Computed values

compound  space group  experiment  functional  cell volume per atom [A^3/atom]
Mg2Pb  Fm-3m  volume 26.62 Å³/atom (diffraction)  DFT (PBE)  27.6
AcIr4B4  P4_2/n  -  DFT (PBEsol)  13.2
TlCuHfSe3  Cmcm  -  r²SCAN+rVV10  23.2
Cr2UO9  P-1  -  r²SCAN+rVV10  15.3